Computed values

crystal	space group	system	functional	remark	computed band gap [eV]	experiment
B1 yttrium(III) nitride	-	-	HSEsol	-	1.0	band gap 1.5 eV
BN (boron nitride)	Fmm2, #42	ultrathin sheet, number of layers: 3	HSE06@PBE	-	5.1	BN (hexagonal, trilayer, P63/mmc): band gap 6.2 eV (few layers, doped, 3 layers, 4.7 K, scanning tunnelling spectroscopy)
B1 lead monosulfide	-	(110) surface plane, 10.6 Å thick film	hybrid DFT (HSE06)	-	0.5	bulk PbS (NaCl type, Fm-3m): band gap 0.42 eV (300 K, direct)
InGa$_3$AlP$_5$	R3m, #160	(11-20) surface plane, 3.9 Å thick film	hybrid DFT (HSE06)	-	2.7	-
2H-MoTe2	P63/mmc	-	hybrid DFT (HSE06)	-	1.2	band gap 0.85 eV (ionic gate spectroscopy)
Li$_4$Ag$_8$Zn$_3$Ga	Pm-3m, #221	-	DFT-PBE	-	0.0	-
ordered Sn$_{0.5}$Si$_{0.5}$O$_2$	C222$_1$, #20	-	DFT (r2SCAN)	-	3.7	-
TiNbO4	Pnc2	(010) surface, 9.3 Å film	DFT-PBE	doubtful: the gap is so narrow that the bands may be crossed or inverted	0.0	-
Al3As2Sb	P3m1	(11-20) surface, 8.3 Å film	DFT-PBE	-	0.9	-
PbSnSTe	R3m	-	r2SCAN+rVV10	-	0.2	-
CoAl5	P2/m	(001) surface, 13.0 Å film	DFT-PBEsol	-	0.0	-
GaAlO$_3$	R-3, #148	-	DFT-PBE	-	3.7	GaAlO3 (alloy, R-3c): band gap 6.45 eV (film, XPS energy-loss onset)